Q: What does SevenNet-0 (machine-learned potential) give for a Mg_In center (site 1 of 2) in In₂Ga₂AlP₅ [Cm, #8] (1 in 6)?
A: The substitution energy is -0.38 eV.

Q: What does GGA-PBE give for Cd substituting for In in InAlO3 [R32] (1 in 8)?
A: The net spin moment of the cell is 0.999 μB and the largest spin moment on one atom is 0.091 μB.

Q: What does GGA-PBE give for the (112̄0) surface plane of rhombohedral Sb (6.6 Å film)?
A: The calculated smallest direct gap is 0.434 eV.

Task: estimate the LDA (VWN) result for the (112̄0) surface plane of LiPd [P6̄m2, #187] (9.6 Å film) (remark: doubtful).
Answer: density of states within about 0.2 eV of the Fermi level 0.397 states/eV per atom

Q: What does GFN1-xTB (tight binding) give for Ge₃C [P4̄m2, #115]?
A: The volume is 18.3 Å³/atom.

Task: estimate the GGA-PBEsol result for Zr substituting for Nb in BaNbS3 [P63/mmc] (1 in 6).
Answer: substitution energy -1.63 eV

Q: What does PBE+D3(BJ) give for the (001) surface plane of Au₄Ag [Immm, #71] (22.1 Å film)?
A: The work function is 4.93 eV.

Q: What does PET-OMat-S (machine-learned potential) give for the (100) surface plane of Mn₂InB₂ [Cmmm, #65] (7.2 Å film)?
A: The surface energy is 2.11 J/m2.

Task: estimate the GGA-PBEsol result for a neutral In vacancy in CdInAlO4 [R3m] (28-atom cell).
Answer: mean outward shift of the defect site's first shell of neighbours 0.199 Å and largest shift of a host atom 0.268 Å

Q: What does HSE06@PBE give for the (112̄0) surface plane of Al₂PAs [R3m, #160] (7.9 Å film)?
A: The ionization potential is 5.95 eV.

Q: What does revPBE give for a Sb_Ni center in NiCo₂S₄ [I4₁/amd, #141] (1 in 4)?
A: The density of states within about 0.4 eV of the Fermi level is 0.475 states/eV per atom.

Q: What does PBE+D3 give for a N_O center (site 1 of 4) in SrPbGeO₄ [P2₁2₁2₁, #19] (1 in 16)?
A: The substitution energy is 4.55 eV.

Q: What does HSE06@PBE give for a 2D slab of MoS₂?
A: The ionization potential is 6.07 eV.

Q: What does SevenNet-l3i5 (machine-learned potential) give for BaSrTi₂O₆ [R3m, #160]?
A: The volume is 13.0 Å³/atom.

Q: What does r2SCAN meta-GGA give for a neutral Va_Ba center in cubic BaZrO₃ [Pm3̄m, #221] (40-atom cell, from the pure elements)?
A: The formation energy is 9.51 eV.

Q: What does r2SCAN meta-GGA give for the (110) surface plane of zinc-blende ZnS [F4̄3m, #216] (15.4 Å film)?
A: The surface energy is 0.55 J/m2.

Q: What does DFT-LDA give for NaYS₂ [R3̄m, #166]?
A: The calculated band gap is 2.09 eV.
Experiment gives NaYS2 (R-3m) an optical gap of 4.01 eV (at room temperature, from photoluminescence excitation spectra, on an Eu-doped single crystal).

Q: What does GGA-PBE give for Mg₂Al₃InS₈ [R3̄m, #166]?
A: The density is 2.952 g/cm³, the mean distance to the nearest neighbour is 2.460 Å, the lattice constant a is 7.303 Å, the lattice constant c is 18.30 Å, the mean distance from In to its 6 nearest neighbours is 2.608 Å and the mean distance from Al to its 6 nearest neighbours is 2.457 Å.

Task: estimate the MACE-MPA-0 (machine-learned potential) result for the (010) surface plane of HfZrO₄ [Cmmm, #65] (13.8 Å film).
Answer: surface energy 0.77 J/m2

Q: What does DFT-LDA give for a Pb_Al center in AlBNP [P3m1, #156] (1 in 9)?
A: The calculated widest gap near the Fermi level is 0.748 eV and the calculated gap between filled and empty levels is 0.000 eV.

Q: What does r2SCAN meta-GGA give for a Na_Hf center in HfMoC₂ [P3̄m1, #164] (1 in 9)?
A: The density of states within about 0.4 eV of the Fermi level is 0.330 states/eV per atom.

Q: What does HSE06 hybrid DFT give for MgCoGeO4 [Imma] (remark: doubtful)?
A: The calculated widest gap near the Fermi level is 3.271 eV.

Task: estimate the GGA-PBE result for a (110) film of AlCu (about 8 Å thick, with Ir for the outermost Al).
Answer: work function 4.93 eV

Task: estimate the EAM (force field) result for NiCu2Al [P3m1].
Answer: bulk modulus 73 GPa